Computed values

Task: estimate the hybrid DFT (HSE06) result for ordered Mg0.5Hg0.25Zn0.25Se0.75S0.25 [#8].
Answer: theoretical VBM–CBM gap 2.2 eV

Q: What does PET-OMAD-S (machine-learned potential) give for SrTiSb2 [R-3m]?
A: The cell volume per atom is 27 Å^3/atom.

Q: What does MACE-MPA-0 (machine-learned potential) give for CuAg [#11] (remark: doubtful)?
A: The min. optical phonon freq. at Γ (imag. as negative) is 72.29 cm^-1.

Q: What does r2SCAN+D3(BJ) give for TaNbPtS6 [#8]?
A: The E_form is -0.9 eV per atom.

In experiments on Mg2GeO4 (spinel, Fd-3m), the optical gap is 5.1 eV (film, spectroscopic ellipsometry).
Task: estimate the vdW-DF3-opt2 result for Mg2GeO4 [#36].
Answer: theoretical E_g^dir 3.576 eV

Q: What does DFT (r2SCAN) give for WCl3 [#221]?
A: The cell volume per atom is 27 Å^3/atom.

Task: estimate the optB88-vdW result for V2ReS4Se2 [#156] (on the lattice of Ta2ReS4Se2).
Answer: magnetic moment per atom 0.2 Bohr magnetons per atom

When ZrPtSi (Pnma) is measured, the volume is 16.17 Å³/atom (295 K, diffraction).
Task: estimate the SevenNet-l3i5 (machine-learned potential) result for ZrPtSi [#189].
Answer: cell volume per atom 17 Å^3/atom

Task: estimate the r2SCAN+D3(BJ) result for C8H4As2 [#14] (remark: without LO-TO splitting).
Answer: highest Γ-point phonon frequency 3190 cm^-1

Q: What does v2-sregTM give for Ta4Al2CN [#162]?
A: The density of states within about 0.4 eV of the Fermi energy is 0.354 states/eV per atom.

Q: What does DFT (r2SCAN) give for TaCu5 [#65]?
A: The E_form is 0.2 eV per atom.

Q: What does DFT (r2SCAN) give for EuGe2-type BaSi2 (+1.5% biaxial strain in the (11-20) plane, other dimensions held)?
A: The density of states within about 0.2 eV of the Fermi energy is 0.265 states/eV per atom, the average v_F is 5.622 10⁵ m/s, the strain energy per atom is 4.050 meV per atom and the direction-averaged in-plane stress σ_ip (positive for tension) is 1.801 GPa.